DFT results

## 1T-SnS₂, atomically thin sheet, 1 layer
rev-vdW-DF2 results
conduction band minimum below the vacuum level: 5.44 eV
expt.: SnS2 (P-3m1): electron affinity = 4.16 eV (single crystal, 300 K, slight surface contamination, possible band bending, XPS and IPES)

## Cs₂HF (112̄0) (R3̄m, No. 166), 4.4 Å film
HSE06@PBE results
E_vac − E_VBM: 3.82 eV

## LiY₃S₃Se₂ (P6̄2m, No. 189)
GGA-PBE results
me*: 0.59 m_0

## KAuS (100) (Cmcm, No. 63), 9.4 Å film
GGA-PBEsol results
conduction band minimum below the vacuum level: 2.38 eV

## N-melilite La₂Si₃N₄O₃ (100), 7.8 Å film
GGA-PBEsol results
mean NN distance: 1.754 Å
film thickness t from the outermost nuclear positions: 6.401 Å
smallest interatomic separation: 1.578 Å

## NiFe (110) (P4/mmm, No. 123), 6.9 Å film
GGA-PBEsol results
magnetization M: 1.66 μB per atom

## ZrTiGe₂Si₂ (C2, No. 5)
MACE-MPA-0 (machine-learned potential) results
remark: without LO-TO splitting
highest optical phonon frequency at Γ: 314 1/cm

## Fe₂AlO₄ spinel
r²SCAN results
remark: doubtful: it includes the strain energy of another functional's geometry
formation energy from the elements: -2.19 eV per atom

## NbSi₃C₄ (112̄0) (R3m, No. 160), 4.7 Å film
GGA-PBEsol results
mean density of states in a window of roughly ±0.2 eV centred on EF: 0.230 states/eV per atom

## KHgAs (P6₃/mmc, No. 194), neutral As monovacancy (V_As), 24-atom cell
PBE+D3 results
theoretical E_gap (HOMO-LUMO): 0.000 eV

## ordered AlP₀.₇₅As₀.₂₅ (Pm, No. 6), substitutional S impurity at the P site (S_P) (site 1 of 3), 1 in 12
SCAN results
theoretical widest band gap in the vicinity of the Fermi level: 1.998 eV
theoretical E_gap (HOMO-LUMO): 0.000 eV

## Pb6S5Se (P2/m), neutral S vacancy (site 3 of 3), 24-atom cell, from the pure elements
r²SCAN results
formation energy: 2.53 eV

## RuIr₂NiSi₈ (Cmmm, No. 65)
PET-OMat-S (machine-learned potential) results
V/N: 15.0 Å^3/atom

## HfNi₃ (0001) (P6₃/mmc, No. 194), 10.7 Å film
GGA-PBE results
E_surf: 2.00 J/m^2

## ordered AlP₀.₂As₀.₈ (112̄0) (R3m, No. 160), 4.0 Å film
GGA-PBE results
theoretical band gap: 2.00 eV

## rutile TiO₂ (001) (P4₂/mnm, No. 136), 5.9 Å film
GGA-PBEsol results
E_vac − E_VBM: 6.86 eV
expt.: ionisation energy = 7.36 eV (single crystal, (001) face, photoelectron spectroscopy)

## Ba₂SrSn₃O₉ (P3̄m1, No. 164)
rigid-ion Morse (force field) results
incompressibility: 154 GPa

## MgCdZnO₃ (P3m1, No. 156), neutral Li at an interstitial site (Liᵢ), 24-atom cell
PBE+D3 results
theoretical widest band gap in the vicinity of the Fermi level: 0.960 eV
theoretical E_gap (HOMO-LUMO): 0.000 eV

## CuSbS₂ (100) (Pmn2₁, No. 31), 5.8 Å film
GGA-PBEsol results
remark: doubtful
mean density of states in a window of roughly ±0.2 eV centred on EF: 0.238 states/eV per atom

## HfS₃ (P2₁/m, No. 11), substitutional Ta impurity at the Hf site (Ta_Hf), under +1.5% of biaxial strain in the (001) plane, 1 in 8
LDA results
remark: doubtful: the moment doesn't fit the electron count, so bands are partly filled on this k-mesh
total spin magnetic moment of the cell: 0.692 μB
largest single-site spin moment (m_max): 0.222 μB

## NiCu₂ (010) (Immm, No. 71), 14.1 Å film
r²SCAN results
E_surf: 2.10 J/m^2

## Ga₆PAs₅ (P3m1, No. 156), substitutional Be impurity at the Ga site (Be_Ga) (site 4 of 6), 1 in 18
MS2 results
remark: doubtful
theoretical widest band gap in the vicinity of the Fermi level: 1.274 eV

## HfZr3O8 (Pmm2), V substituting for Zr (site 2 of 2), 1 in 6
PBE0 results
theoretical E_gap (HOMO-LUMO): 3.639 eV
total spin magnetic moment of the cell: 1 μB
largest single-site spin moment (m_max): 0.770 μB

## MnSeO₃ (100) (Pnma, No. 62), 12.0 Å film
r²SCAN results
remark: not the ground state
largest single-site spin moment (m_max): 4.572 μB

## CdSe, (110) thin film, about 9 Å thick
GGA-PBEsol results
conduction band minimum below the vacuum level: 4.36 eV

## MoGeSi (I4mm, No. 107), substitutional Ta impurity at the Mo site (Ta_Mo), 1 in 9
GGA-PBEsol results
length of lattice vector a: 3.252 Å
cell length c: 8.045 Å
average of the 10 shortest interatomic distances from the doping site: 2.676 Å
volume change per atom: 0.885 %

## InGa2Sb2Bi (P3m1)
PET-OMAD-S (machine-learned potential) results
remark: without LO-TO splitting
highest optical phonon frequency at Γ: 202 1/cm

## MgCu₂ZrC₂ (P4/mmm, No. 123)
revTPSS results
mean density of states in a window of roughly ±0.4 eV centred on EF: 0.482 states/eV per atom

## ordered Ba₁.₅Ca₁.₅Hg₂ (Amm2, No. 38)
MACE-MPA-0 (machine-learned potential) results
incompressibility: 22 GPa

## Ru₄Rh₂CoNiAl₈ (Cmmm, No. 65)
PW91 results
remark: doubtful: it includes the strain energy of another functional's geometry
excess enthalpy over a mechanical mixture of Cmmm Ru₂RhNiAl₄ and Cmmm Ru₂RhCoAl₄: 0.911 meV atom⁻¹

## SrAl₂Si₂ (P3̄m1, No. 164), neutral Si on the Al site (Si_Al), 30-atom cell, from the pure elements
PET-OMat-S (machine-learned potential) results
formation energy: 0.65 eV

## Sc₃AlGaN₅ (Cmcm, No. 63)
r²SCAN results
ρ_calc: 4.769 g/cm3
mean NN distance: 2.119 Å
length of lattice vector a: 4.386 Å
b-axis lattice constant: 21.84 Å
cell length c: 4.386 Å
average distance from Ga to its 6 nearest neighbors: 2.203 Å